{"formula": "NaCuCdS2", "sg": "P3m1", "case": "at 4.5 GPa", "xc": "hybrid DFT (HSE06)", "volume [Å³ per atom]": 18.7}
{"formula": "C8H26Al2N4", "sg": "P-1", "case": "at 6 GPa", "xc": "SevenNet-0+D3(BJ) (machine-learned potential)", "volume [Å³ per atom]": 6.5}
{"formula": "Sc2Co4MgZn", "sg": "Amm2", "xc": "hybrid DFT (HSE06)", "volume [Å³ per atom]": 13.5}
{"formula": "Ba2CaCu2Tl2O8", "sg": "I4/mmm", "xc": "DFT (r2SCAN)", "volume [Å³ per atom]": 14.8, "measured": "volume = 14.52 Å³/atom (diffraction)"}